- Th4Ir7Cu (space group R-3m), (11-20) surface: r2SCAN meta-GGA surface energy γ 1.77 J m⁻²
- Ag$_2$InGe (space group Pmma): r2SCAN meta-GGA formation enthalpy 0.00 eV atom⁻¹
- ZnAl2GeSe6 (space group P1): r2SCAN+rVV10 formation enthalpy -0.76 eV atom⁻¹
- Au$_2$Al (space group Pnma): r2SCAN meta-GGA formation enthalpy -0.32 eV atom⁻¹ [observed: Au2Al (γ): formation enthalpy -104.7 kJ/mol]
- WSe$_2$ (space group C2/m), spin polarisation off: r2SCAN meta-GGA atomic volume 22.7 Å³/atom [observed: WSe2 (P63/mmc): volume 20.26 Å³/atom (diffraction)]
- MnRu2 (space group Cmcm): r2SCAN meta-GGA largest atom-resolved magnetic moment 3.30 Bohr magnetons, spontaneous magnetization 0.00 T, absolute DOS spin polarization at E$_F$ 0.00 %, energy gain of the FM state over the most stable alternative spin configuration -174 meV per magnetic atom
- fcc Ir (space group Fm-3m): r2SCAN meta-GGA modulus of rigidity 239 GPa, Young's modulus (Y) 593 GPa [observed: shear modulus 200 GPa, Young's modulus 530 GPa]
- PbNiO$_3$ (space group R$\bar{3}$): r2SCAN+U atomic volume 12.0 Å³/atom
- Fr$_4$SrCdPo$_4$ (space group I222), compare: mixture: PBEsol against the same mixture relaxed again energy above the competing phase assemblage at the GGA-PBEsol level 43 meV atom⁻¹
- bixbyite La$_2$O$_3$, (111) surface: r2SCAN meta-GGA valence band maximum below the vacuum level 4.92 eV
- LaSbS (space group P2$_1$/m): r2SCAN+rVV10 magnetic moment 0.00 Bohr magnetons per atom
- LiTlGe7 (space group P-43m): r2SCAN meta-GGA magnetic moment 0.00 Bohr magnetons per atom
- BeMnO2 (space group Pna21): r2SCAN+U largest atom-resolved magnetic moment 4.00 Bohr magnetons, spontaneous magnetization 0.00 T, energy gain of the FM state over the most stable alternative spin configuration -151 meV per magnetic atom
- CaLaCo2N2 (space group P-4m2): r2SCAN meta-GGA theoretical bandgap 0.00 eV
- Be19B2C9 (space group P63mc): GGA-PBEsol bulk modulus 205 GPa
- Tl$_5$Gd$_3$O$_{12}$ (space group P$\bar{3}$m1): HSE06 hybrid DFT theoretical bandgap 0.00 eV
- PrTh$_3$ (space group Pm$\bar{3}$m): r2SCAN meta-GGA formation enthalpy 0.07 eV atom⁻¹
- SbBr (space group P2$_1$/m), (100) surface: r2SCAN+rVV10 surface energy γ 0.16 J m⁻²
- BaLaMnF$_7$ (space group Pna2$_1$): r2SCAN+U (remark: the magnetic order is undecided) largest atom-resolved magnetic moment 4.24 Bohr magnetons, spontaneous magnetization 0.40 T, energy gain of the FM state over the most stable alternative spin configuration 0.0 meV per magnetic atom
- LaCo$_2$As$_3$ (space group C2/c): r2SCAN+rVV10 formation enthalpy -0.67 eV atom⁻¹
- NbV$_2$As$_3$ (space group P$\bar{6}$m2): r2SCAN meta-GGA energy gain of the FM state over the most stable alternative spin configuration -92 meV per magnetic atom
- MgNi$_{15}$Ge$_4$ (space group P4/mmm): r2SCAN meta-GGA modulus of rigidity 95 GPa, Young's modulus (Y) 246 GPa
- Cu2GeSb2S6 (space group Cm), (010) surface: r2SCAN+rVV10 (remark: perhaps lowered by a distortion) surface energy γ 0.85 J m⁻²
- CoO$_2$H (space group Pbcn): the RPA on the volume (on r2SCAN's orbitals) RPA equilibrium volume 6.92 Å³/atom [observed: CoO2H (P63/mmc): volume 7.77 Å³/atom (diffraction)]
- CaCuNiTe$_3$ (space group Cmcm): r2SCAN meta-GGA magnetic moment 0.00 Bohr magnetons per atom
- wurtzite SiC: derived from diffusion Monte Carlo on cohesion (with LDA's fixed nodes) and from the RPA on formation and cohesion (on r2SCAN's orbitals) RPA underestimation of the cohesive energy 0.38 eV atom⁻¹
- Li$_2$Mn$_2$GaTe$_5$ (space group P1), (010) surface: r2SCAN meta-GGA surface energy γ 0.34 J m⁻²
- Al$_6$N$_4$Te$_3$ (space group Cm), spin polarisation off: r2SCAN+rVV10 formation enthalpy -0.99 eV atom⁻¹
- K$_2$Mn$_7$Fe$_4$O$_{20}$(OH)$_2$ (space group C2/m): r2SCAN+U atomic volume 10.2 Å³/atom
- VSiO$_3$ (space group C2/c), double counting: following, bands: r2scan, kelvin: 600: r2SCAN+DMFT at 600 K, paramagnetic paramagnetic bandgap E$_g$ calculated with DMFT 3.7 eV, maximum persistent local moment μ$_{loc}$ (one Cartesian component, paramagnetic DMFT) 2.95 Bohr magnetons, largest single-axis instantaneous local moment from dynamical mean-field theory 3.01 Bohr magnetons
- CaMg$_7$Si$_4$ (space group P$\bar{4}$3m): r2SCAN meta-GGA formation enthalpy -0.22 eV atom⁻¹
- AsTe (space group P2$_1$/c), (100) surface: r2SCAN+rVV10 valence band maximum below the vacuum level 4.83 eV